Simulation summary

At the r²SCAN level, Si substituting for As (site 1 of 3) in Pb₂As₃O₆Br [P2₁/m] (substituted fraction x = 1/12) (remark: doubtful: differences from other cells or methods may come from unequal k-meshes, smearings or other settings) shows a largest spin moment on one atom of 0.144 μB. According to r²SCAN, Re substituting for Si in silica [P6₃22] (8.33% Re substitution) (remark: doubtful: differences from other cells or methods may come from unequal k-meshes, smearings or other settings) has a largest spin moment on one atom of 0.493 μB. At the r²SCAN level, a neutral Al vacancy (site 2 of 3) in GaAl3N4 [Cc] (32-atom cell) shows a largest spin moment on one atom of 0.623 μB. At the r²SCAN+rVV10 level, a neutral vacant H site in SrH₂S₂ [P-3m1] (cell size N_atoms = 45) (remark: doubtful: differences from other cells or methods may come from unequal k-meshes, smearings or other settings) shows a largest spin moment on one atom of 0.759 μB. At the DD-RSH-CAM level, a neutral vacant Se site in MnNiSe₂O₈ [P-3m1] (cell size N_atoms = 36) (remark: not the ground state; doubtful: the result may have an error that comes from the set-up or the analysis) shows a largest spin moment on one atom of 3.790 μB. Experiment gives Ni3V2O8 (Cmce) an ordered moment of 2.4 μB (single crystal, for Ni, 0.1 K, single-crystal neutron diffraction). At the PBEsol level, kagome-staircase nickel orthovanadate shows a largest spin moment on one atom of 1.485 μB. At the r²SCAN level, In substituting for Ti in Rb2Cu2TiS4 [P42/mcm] (1 in 4) shows a largest spin moment on one atom of 0.109 μB. At the PBEsol level, ScNiF5 [C2/c] (remark: not the ground state) shows a largest spin moment on one atom of 1.687 μB. At the r²SCAN level, Cr₃AgO₈ [P-1] shows a largest spin moment on one atom of 2.405 μB. According to PBEsol, K₂PuCl₆ [C2/m] has a largest spin moment on one atom of 3.951 μB. At the HISS level, a sheet of CuF3 [C2/m] (2 layers) shows a largest spin moment on one atom of 1.334 μB. At the PBEsol level, a neutral Ac interstitial in AcCuTeO₆ [P312] (cell size N_atoms = 27) shows a largest spin moment on one atom of 0.595 μB. At the HSE06 level, As substituting for Zn in zinc molybdate [P2/c] (substituted fraction x = 1/4) (remark: doubtful: differences from other cells or methods may come from unequal k-meshes, smearings or other settings) shows a largest spin moment on one atom of 0.488 μB. At the HSEsol level, spinel Mg₂VO₄ shows a largest spin moment on one atom of 0.802 μB. According to HSE06, Cs₂MoBr₆ [Fm-3m] has a largest spin moment on one atom of 1.761 μB. According to BEEF-vdW, VSnO4 [I41md] has a largest spin moment on one atom of 1.006 μB.